When NaAs3 in #166 is calculated with PET-MAD-S 1.6 (machine-learned potential) (remark: doubtful: the cell is unstable against strain in DFT), the arithmetic mean of the Voigt and Reuss shear moduli is 1.98 GPa, the Young's modulus E in the Hill approximation is 5.62 GPa, the elastic constant C11 is 17.30 GPa, the elastic constant C12 is 12.11 GPa, the elastic constant C13 is 6.15 GPa and the elastic constant C33 is 19.34 GPa.
When ilmenite-type MgGeO3 (pressure: 4 GPa) is calculated with PET-OMAD-S (machine-learned potential), the arithmetic mean of the Voigt and Reuss shear moduli is 100.3 GPa, the Young's modulus E in the Hill approximation is 256.1 GPa, the elastic constant C11 is 370.8 GPa, the elastic constant C12 is 148.4 GPa, the elastic constant C13 is 105.0 GPa and the elastic constant C33 is 289.8 GPa.
When CsRb2I3 in #164 is calculated with LDA, the arithmetic mean of the Voigt and Reuss shear moduli is 9.96 GPa, the Young's modulus E in the Hill approximation is 25.15 GPa, the highest Gamma-point phonon wavenumber of the calculated cell is 81.46 cm-1, the E_mix (ref. CsI and RbI, both Pm-3m) is 4.054 meV per atom, the Poisson's ratio (Voigt–Reuss–Hill average) is 0.262 and the longitudinal acoustic velocity (polycrystalline average) is 2.572 km/s.
When cubic RuTe2 is calculated with PET-OMAD-S (machine-learned potential), the arithmetic mean of the Voigt and Reuss shear moduli is 69.87 GPa, the Young's modulus E in the Hill approximation is 173.3 GPa, the elastic constant C11 is 227.1 GPa, the elastic constant C12 is 53.22 GPa, the elastic constant C44 is 60.35 GPa and the Poisson's ratio (Voigt–Reuss–Hill average) is 0.240.
We ran LDA on Li2CuSb in #216 and found that its arithmetic mean of the Voigt and Reuss shear moduli is 44.07 GPa, its Young's modulus E in the Hill approximation is 108.4 GPa, its elastic constant C11 is 93.89 GPa, its elastic constant C12 is 53.20 GPa and its elastic constant C44 is 73.44 GPa.
We ran PBE on LiH in Fm-3m and found that its arithmetic mean of the Voigt and Reuss shear moduli is 42.51 GPa, its Young's modulus E in the Hill approximation is 91.67 GPa, its elastic constant C11 is 82.78 GPa, its elastic constant C12 is 12.95 GPa, its elastic constant C44 is 48.49 GPa and its highest Gamma-point phonon wavenumber of the calculated cell is 1032 cm-1. Experimentally, it has a shear modulus of 35 GPa (polycrystal, 298 K, 7Li isotope, ultrasound), a Young's modulus of 76 GPa (polycrystal, 298 K, 7Li isotope, ultrasound), a C11 of 66.8 GPa (single crystal, 298 K, 7Li isotope, adiabatic), a C12 of 15 GPa (single crystal, ultrasonic) and a C44 of 47.2 GPa (0 K, adiabatic, 7Li isotope).
We ran PET-OMAD-S (machine-learned potential) on OsO2 in P42/mnm and found that its arithmetic mean of the Voigt and Reuss shear moduli is 83.02 GPa, its Young's modulus E in the Hill approximation is 227.3 GPa, its elastic constant C11 is 307.9 GPa, its elastic constant C12 is 280.4 GPa, its elastic constant C13 is 217.9 GPa and its elastic constant C33 is 618.4 GPa.
When ordered YCd0.5Hg0.5 in #123 is calculated with PET-OMAD-S (machine-learned potential), the arithmetic mean of the Voigt and Reuss shear moduli is 25.86 GPa, the Young's modulus E in the Hill approximation is 68.26 GPa, the highest Gamma-point phonon wavenumber of the calculated cell is 163.4 cm-1, the E_mix (ref. YCd and YHg, both Pm-3m) is 0.922 meV per atom, the Poisson's ratio (Voigt–Reuss–Hill average) is 0.320 and the longitudinal acoustic velocity (polycrystalline average) is 3.447 km/s.
When ordered Ta0.5Nb0.5C in #187 is calculated with PET-OMAD-S (machine-learned potential), the arithmetic mean of the Voigt and Reuss shear moduli is 119.7 GPa, the Young's modulus E in the Hill approximation is 312.0 GPa, the elastic constant C11 is 429.8 GPa, the elastic constant C12 is 148.5 GPa, the elastic constant C13 is 161.9 GPa and the elastic constant C33 is 612.6 GPa.
When Bi-I (pressure: 1 GPa) is calculated with PBEsol, the arithmetic mean of the Voigt and Reuss shear moduli is 17.36 GPa, the Young's modulus E in the Hill approximation is 46.19 GPa, the elastic constant C11 is 84.33 GPa, the elastic constant C12 is 33.97 GPa, the elastic constant C13 is 33.17 GPa and the elastic constant C33 is 51.21 GPa. In the lab, Bi (R-3m) shows a C11 of 63.4 GPa (at 290 K, by ultrasonic pulse echo overlap, on a single crystal). In the lab, Bi (R-3m) at ambient pressure shows a shear modulus of 12 GPa (cast), a C12 of 24.7 GPa (single crystal, 300 K) and a C33 of 40.4 GPa (4.2 K, ultrasonic pulse echo). In the lab, Bi (rhombohedral, R-3m) at ambient pressure shows a Young's modulus of 32 GPa. In the lab, Bi (trigonal, R-3m) at ambient pressure shows a C13 of 24.7 GPa (single crystal, 298 K, adiabatic).
We ran PET-OMAD-S (machine-learned potential) on RbKTe in #216 and found that its arithmetic mean of the Voigt and Reuss shear moduli is 6.17 GPa, its Young's modulus E in the Hill approximation is 15.80 GPa, its highest Gamma-point phonon wavenumber of the calculated cell is 94.27 cm-1, its E_mix (ref. K2Te and Rb2Te, both Fm-3m) is 6.147 meV per atom, its Poisson's ratio (Voigt–Reuss–Hill average) is 0.280 and its longitudinal acoustic velocity (polycrystalline average) is 2.615 km/s.
When wurtzite HgTe (keeping the CdTe lattice) is calculated with LDA, the arithmetic mean of the Voigt and Reuss shear moduli is 13.83 GPa, the Young's modulus E in the Hill approximation is 38.06 GPa, the elastic constant C11 is 70.77 GPa, the elastic constant C12 is 45.34 GPa, the elastic constant C13 is 36.53 GPa and the elastic constant C33 is 83.91 GPa. As measured, unstrained HgTe (F-43m) has a shear modulus of 14.6 GPa (290 K, Hill average from single-crystal stiffnesses) and a Young's modulus of 39.4 GPa (290 K, Hill average from single-crystal stiffnesses).
We ran PBEsol on NaCl-type NaBr and found that its arithmetic mean of the Voigt and Reuss shear moduli is 12.13 GPa, its Young's modulus E in the Hill approximation is 30.61 GPa, its elastic constant C11 is 45.46 GPa, its elastic constant C12 is 9.45 GPa, its elastic constant C44 is 9.26 GPa and its highest Gamma-point phonon wavenumber of the calculated cell is 151.2 cm-1. Experimentally, NaBr (Fm-3m) has a shear modulus of 12 GPa (polycrystal, 298 K), a Young's modulus of 28 GPa (cubic, polycrystal, 293 K), a C11 of 39.7 GPa (300 K), a C12 of 9.7 GPa (rock-salt, single crystal, 293 K) and a C44 of 9.7 GPa (rock-salt, single crystal, 293 K).
We ran r2SCAN on rock-salt MgO and found that its arithmetic mean of the Voigt and Reuss shear moduli is 138.1 GPa, its Young's modulus E in the Hill approximation is 326.4 GPa, its elastic constant C11 is 320.4 GPa, its elastic constant C12 is 96.05 GPa and its elastic constant C44 is 158.7 GPa. Experiment gives it a shear modulus of 129 GPa (isotropic-solid value), a Young's modulus of 310 GPa (ceramic, typical value), a C11 of 299 GPa (rock salt, single crystal, 300 K, rectangular parallelepiped resonance), a C12 of 93 GPa (cubic) and a C44 of 151.4 GPa (NaCl type, single crystal).
When SrHgO2 in #166 is calculated with PBEsol, the arithmetic mean of the Voigt and Reuss shear moduli is 15.19 GPa, the Young's modulus E in the Hill approximation is 42.14 GPa, the elastic constant C11 is 77.89 GPa, the elastic constant C12 is 34.14 GPa and the elastic constant C13 is 50.74 GPa.
When rock-salt NaH is calculated with PET-OMAD-S (machine-learned potential), the arithmetic mean of the Voigt and Reuss shear moduli is 18.23 GPa, the Young's modulus E in the Hill approximation is 42.99 GPa, the elastic constant C11 is 45.46 GPa, the elastic constant C12 is 10.75 GPa, the elastic constant C44 is 18.84 GPa and the highest Gamma-point phonon wavenumber of the calculated cell is 833.9 cm-1.
We ran PBEsol on cubic GaAs and found that its arithmetic mean of the Voigt and Reuss shear moduli is 42.95 GPa, its Young's modulus E in the Hill approximation is 106.8 GPa, its elastic constant C11 is 109.1 GPa, its elastic constant C12 is 49.46 GPa, its elastic constant C44 is 54.82 GPa and its Poisson's ratio (Voigt–Reuss–Hill average) is 0.243. Experiment gives GaAs (F-43m) a shear modulus of 46.6 GPa, a Young's modulus of 123 GPa, a C11 of 119 GPa (cubic, 298 K), a C12 of 53.4 GPa (300 K), a C44 of 59.44 GPa (β-ZnS type, single crystal, 298 K) and a Poisson's ratio of 0.244 (isotropic average of measured elastic constants).
We ran PET-OMAD-S (machine-learned potential) on Ag3Pb in Pm-3m and found that its arithmetic mean of the Voigt and Reuss shear moduli is 17.92 GPa, its Young's modulus E in the Hill approximation is 49.90 GPa, its highest Gamma-point phonon wavenumber of the calculated cell is 125.8 cm-1, its mixing energy relative to Pb and Ag in the Fm-3m structure is 96.51 meV per atom, its Poisson's ratio (Voigt–Reuss–Hill average) is 0.392 and its longitudinal acoustic velocity (polycrystalline average) is 2.976 km/s.
We ran PBEsol on KCdP in P4/nmm and found that its arithmetic mean of the Voigt and Reuss shear moduli is 19.59 GPa, its Young's modulus E in the Hill approximation is 49.10 GPa, its elastic constant C11 is 76.73 GPa, its elastic constant C12 is 14.67 GPa and its elastic constant C13 is 18.24 GPa.
When B2 ScRu in #221 is calculated with PET-OMAD-S (machine-learned potential), the arithmetic mean of the Voigt and Reuss shear moduli is 48.80 GPa, the Young's modulus E in the Hill approximation is 131.3 GPa, the elastic constant C11 is 227.2 GPa, the elastic constant C12 is 98.07 GPa, the elastic constant C44 is 40.43 GPa and the Poisson's ratio (Voigt–Reuss–Hill average) is 0.345. When it is measured, the Young's modulus is 155 GPa (B2).
We ran rigid-ion Morse (force field) on SrMg3O4 in #221 and found that its arithmetic mean of the Voigt and Reuss shear moduli is 69.73 GPa, its Young's modulus E in the Hill approximation is 174.7 GPa, its Poisson's ratio (Voigt–Reuss–Hill average) is 0.253, its longitudinal acoustic velocity (polycrystalline average) is 7.358 km/s, its polycrystalline transverse sound velocity is 4.233 km/s and its θD from elastic constants is 611.7 K.
We ran PET-OMAD-S (machine-learned potential) on cubic diamond (C) (pressure: 12 GPa) and found that its arithmetic mean of the Voigt and Reuss shear moduli is 492.2 GPa, its Young's modulus E in the Hill approximation is 1096 GPa, its elastic constant C11 is 1025 GPa, its elastic constant C12 is 195.8 GPa, its elastic constant C44 is 552.0 GPa and its Poisson's ratio (Voigt–Reuss–Hill average) is 0.113. In the lab, C (diamond, Fd-3m) at ambient pressure shows a shear modulus of 530 GPa, a Young's modulus of 1141 GPa (indenter tip), a C11 of 1076 GPa (300 K), a C12 of 125 GPa (single crystal, 298 K, adiabatic), a C44 of 576 GPa (300 K) and a Poisson's ratio of 0.07 (indenter).
When GaBNAs in P-6m2 (-0.5% biaxial strain in the (0001) plane) is calculated with PBE+D3(BJ), the arithmetic mean of the Voigt and Reuss shear moduli is 42.05 GPa, the Young's modulus E in the Hill approximation is 106.9 GPa, the elastic constant C11 is 402.2 GPa, the elastic constant C12 is 153.3 GPa, the elastic constant C13 is 3.43 GPa and the elastic constant C33 is 29.87 GPa.
We ran PBEsol on cristobalite-type BPO4 (pressure: 16 GPa) and found that its arithmetic mean of the Voigt and Reuss shear moduli is 76.91 GPa, its Young's modulus E in the Hill approximation is 190.3 GPa, its elastic constant C11 is 205.3 GPa, its elastic constant C12 is 13.75 GPa and its elastic constant C13 is 126.0 GPa.
We ran PET-OMAD-S (machine-learned potential) on CoAl in R-3m and found that its arithmetic mean of the Voigt and Reuss shear moduli is 114.3 GPa, its Young's modulus E in the Hill approximation is 283.0 GPa, its elastic constant C11 is 287.0 GPa, its elastic constant C12 is 126.5 GPa, its elastic constant C44 is 144.9 GPa and its Poisson's ratio (Voigt–Reuss–Hill average) is 0.238. Measurements on CoAl (B2, Pm-3m) find a Young's modulus of 294 GPa.
When L10 TiAl (pressure: 6 GPa) is calculated with PET-OMAD-S (machine-learned potential), the arithmetic mean of the Voigt and Reuss shear moduli is 69.39 GPa, the Young's modulus E in the Hill approximation is 176.6 GPa, the elastic constant C11 is 201.8 GPa, the elastic constant C12 is 73.59 GPa, the elastic constant C13 is 106.5 GPa and the elastic constant C33 is 189.1 GPa. When TiAl (γ, P4/mmm) at ambient pressure is measured, the shear modulus is 75.7 GPa (298 K) and the Young's modulus is 175 GPa.
We ran PET-OMat-S (machine-learned potential) on TiAgRu2 in I-4m2 and found that its arithmetic mean of the Voigt and Reuss shear moduli is 62.29 GPa, its Young's modulus E in the Hill approximation is 169.0 GPa, its elastic constant C11 is 231.0 GPa, its elastic constant C12 is 196.7 GPa, its elastic constant C13 is 160.0 GPa and its elastic constant C33 is 272.1 GPa.
When cubic Li2S (pressure: 5 GPa) is calculated with PBE, the arithmetic mean of the Voigt and Reuss shear moduli is 38.01 GPa, the Young's modulus E in the Hill approximation is 93.98 GPa, the elastic constant C11 is 105.3 GPa, the elastic constant C12 is 36.44 GPa and the elastic constant C44 is 40.59 GPa.
We ran PET-OMAD-S (machine-learned potential) on Mo2AsP in P-6m2 and found that its arithmetic mean of the Voigt and Reuss shear moduli is 104.3 GPa, its Young's modulus E in the Hill approximation is 266.8 GPa, its elastic constant C11 is 278.1 GPa, its elastic constant C12 is 118.8 GPa, its elastic constant C13 is 165.0 GPa and its elastic constant C33 is 407.7 GPa.
When AlNbC in #160 is calculated with PET-MAD-S 1.6 (machine-learned potential), the arithmetic mean of the Voigt and Reuss shear moduli is 87.92 GPa, the Young's modulus E in the Hill approximation is 223.2 GPa, the elastic constant C11 is 355.8 GPa, the elastic constant C12 is 100.1 GPa, the elastic constant C13 is 129.5 GPa and the elastic constant C33 is 150.4 GPa.
When hcp Li in #194 is calculated with MEAM (force field), the arithmetic mean of the Voigt and Reuss shear moduli is 5.31 GPa, the Young's modulus E in the Hill approximation is 14.12 GPa, the elastic constant C11 is 20.75 GPa, the elastic constant C12 is 11.94 GPa, the elastic constant C13 is 6.34 GPa and the elastic constant C33 is 33.61 GPa. Experiment gives Li (Im-3m) a Young's modulus of 11.8 GPa. Experiment gives Li (β (bcc, A2), Im-3m) a shear modulus of 4.2 GPa.
We ran PBEsol on TiSiC2 in #115 and found that its arithmetic mean of the Voigt and Reuss shear moduli is 72.43 GPa, its Young's modulus E in the Hill approximation is 193.0 GPa, its elastic constant C11 is 365.0 GPa, its elastic constant C12 is 59.43 GPa and its elastic constant C13 is 143.4 GPa.